Computed values

1. Cs2CuInCl6 (Fm-3m): hybrid DFT (HSE06) computed VBM–CBM gap 1.2 eV
2. MnO (Amm2): r²SCAN+U computed VBM–CBM gap 0.6 eV [experiment: MnO (Fm-3m): band gap 3.6 eV]
3. BaNiP2 (Cmcm): hybrid DFT (HSE06) computed VBM–CBM gap 1.4 eV
4. rhombohedral Lu₂HfRe₅Al (R3̄m): DFT (r2SCAN) computed VBM–CBM gap 0.0 eV
5. CoBe4Al (F-43m): hybrid DFT (HSE06) computed VBM–CBM gap 0.6 eV
6. γ-Na2BeF4 (Pnma): r²SCAN0 computed VBM–CBM gap 10.5 eV
7. Rb3YBr6 (P21/c): r²SCAN+rVV10 computed VBM–CBM gap 5.0 eV
8. hexagonal V₂Fe₃Ni₉P₇ (P6̄): DFT (r2SCAN) computed VBM–CBM gap 0.0 eV
9. La2O2Se (I4/mmm): DFT-PBE computed VBM–CBM gap 2.5 eV
10. cubic NaLiF₂ (Fd3̄m): DFT (r2SCAN) computed VBM–CBM gap 8.3 eV
11. trigonal Ti₂OCl (P3̄m1): r²SCAN+rVV10 computed VBM–CBM gap 0.0 eV
12. rhombohedral Sb₂Te₂Se (R3m): hybrid DFT (HSE06) computed VBM–CBM gap 0.7 eV [experiment: Sb2Te2Se (alloy, R-3m): band gap 0.42 eV (98 K, FTIR)]
13. orthorhombic sodium metaborate dihydrate (Pba2): r²SCAN+rVV10 computed VBM–CBM gap 5.8 eV
14. PCl3 (Pnma): hybrid DFT (HSE06) computed VBM–CBM gap 5.0 eV
15. monoclinic Cs₂LaLuO₄ (C2/m): an optimally tuned hybrid with spin-orbit coupling computed VBM–CBM gap 4.5 eV
16. Ba3Se4I2 (C2/c): hybrid DFT (HSE06) computed VBM–CBM gap 2.5 eV